First-principles data

formula, symmetry, case, method, remark, result, experimental value
TaPt7, C2/m, "neutral Ta-on-Pt antisite (next to 9 Pt and 3 Ta), 32-atom cell", r²SCAN, -, average outward movement of the atoms coordinating the defect site -0.011 Å; largest displacement of a host atom 0.166 Å, -
KAgF5, -, "(100)-oriented slab, film thickness ~13 Å, plane indexed on the ordered lattice", PBEsol, -, calculated band gap 0.00 eV, -
TiVC2(11-20) slab, #194, 4.5 Å thick film, HSEsol, -, electron work function 3.93 eV, -
Na2CoF2Cl2, #12, -, PBEsol+U, -, maximum atom-resolved spin moment 2.634 μ_B, -
Pt5NiGe3, #8, "neutral Ge-on-Pt antisite defect (GePt) (site 3 of 3), supercell of 27 atoms", r²SCAN, -, N(E) within ~0.4 eV of EF 0.274 states/eV per atom, -
RuCrO4, Cmmm, "(100) surface, 12.6 Å film", PBEsol, doubtful, magnetic moment 0.19 μB per atom, -
alpha-PbO2-type SnO2, #60, "Mn-on-Sn substitution (MnSn), 12.5% Mn doping", HSE06, -, calculated width of the largest electronic gap close to EF 3.442 eV; calculated gap between the highest occupied and lowest unoccupied levels 3.442 eV; net spin magnetisation per cell 3 μ_B; maximum atom-resolved spin moment 2.810 μ_B, "SnO2 (Pbcn): band gap 3.74 eV (film, optical transmission)"
WSn3S4Se4, #160, -, MS-B86bl, -, N(E) within ~0.4 eV of EF 0.414 states/eV per atom, -
Sc3NiGa3Ge2(10-10) slab, #189, 5.7 Å thick film, HSEsol, doubtful: it includes the strain energy of another functional's geometry, surface energy 1.29 J/m2, -
TiNi4Al5, P4/mmm, "(110) surface, 8.0 Å film", LDA, doubtful: it includes the strain energy of another functional's geometry, surface energy 1.99 J/m2, -
NbV2, Fd-3m, -, r²SCAN, "doubtful: the average over energy may be far from the value at the Fermi level itself, and can even change the other way", N(E) within ~0.4 eV of EF 1.291 states/eV per atom, -
V4Mo(0001) slab, #166, 17.4 Å thick film, HSE12s, -, calculated band gap 0.00 eV, -
Ta3CrAl2C2, #156, "neutral Cr monovacancy (VCr), supercell of 32 atoms", r²SCAN, -, N(E) within ~0.4 eV of EF 0.358 states/eV per atom, -
TlSbO3, R-3, "neutral Sb interstitial, 30-atom cell, from the pure elements", BLYP, doubtful: it includes the strain energy of another functional's geometry, ΔEf 2.48 eV, -
Ta7Mo, #10, -, rev-vdW-DF2, -, N(E) within ~0.4 eV of EF 1.216 states/eV per atom, -
Zr3Co2PdAl3(10-10) slab, #189, 6.0 Å thick film, PBEsol, -, electron work function 3.65 eV, -
scheelite-type ZrSiO4, -, "Ga-on-Si substitution (GaSi), 1/10 substitution", r²SCAN, -, calculated width of the largest electronic gap close to EF 4.679 eV; calculated gap between the highest occupied and lowest unoccupied levels 0.000 eV, undoped ZrSiO4 (amorphous): band gap 6.0 eV
La5Ga2Sn, #140, "neutral Sn-on-Ga antisite defect (SnGa), supercell of 32 atoms", SG4, -, N(E) within ~0.4 eV of EF 1.155 states/eV per atom, -
Mg8In3(1 0 0) slab, #12, 4.8 Å thick film, LDA, doubtful: it includes the strain energy of another functional's geometry, surface energy 0.83 J/m2, -
Zr5GaSn3, #193, "Ta-on-Zr substitution (TaZr) (8-fold site), 1/20 substitution", SOGGA, doubtful: it includes the strain energy of another functional's geometry, ΔE_sub 0.91 eV, -
ordered Cd0.75Zn0.25Se, #25, "Hg-on-Zn substitution (HgZn), 1/4 substitution", r²SCAN, -, lattice parameter a 4.266 Å; length of lattice vector b 8.556 Å; c 6.054 Å; average distance from the impurity site to the 4 nearest atoms 2.678 Å; change in average atomic volume 1.625 %, -
Mg3La3IrPd2(10-10) slab, #189, 13.0 Å thick film, v2-sregTM, -, calculated band gap 0.00 eV, -
Ti5Co, #194, -, SevenNet-l3i5 (machine-learned potential), -, incompressibility 115 GPa, -
Ra4Mg4SbP3H4, P3m1, -, PET-MAD-S 1.6 (machine-learned potential), -, incompressibility 40 GPa, -
ordered CdS0.4Se0.6(1 0 0) slab, #44, 6.3 Å thick film, HSE06, -, calculated band gap 2.49 eV, -
Zr2CrZn, #123, -, PBEsol, -, cell volume per atom 17.1 Å³ per atom, -
ordered Ta0.875Nb0.125, #139, -, PBEsol+DMFT, -, largest long-lived d-shell local moment in the paramagnetic state 0.109 μ_B; instantaneous d-shell moment (maximum over sites) 1.732 μ_B, -
CsKPdH4, I-4m2, "(100) surface, 12.1 Å film", AM05, doubtful: it includes the strain energy of another functional's geometry, surface energy 0.14 J/m2, -
BaScAuS3(0 1 0) slab, #11, 7.8 Å thick film, PBEsol, -, VBM depth below vacuum 5.31 eV, -
HgZnTe2, I-42d, "Sb substituting for Te, 1 in 16", HSE06, -, calculated width of the largest electronic gap close to EF 0.794 eV; calculated gap between the highest occupied and lowest unoccupied levels 0.000 eV, -
CaLaAgSi3, Fmmm, "Ga substituting for Si (site 1 of 2), 1 in 12", optB88-vdW, doubtful: it includes the strain energy of another functional's geometry, ΔE_sub -0.09 eV, -
WAl5, #182, "As-on-Al substitution (AsAl) (site 2 of 3), 1/40 substitution", vdW-DF2, doubtful: it includes the strain energy of another functional's geometry, ΔE_sub 1.66 eV, -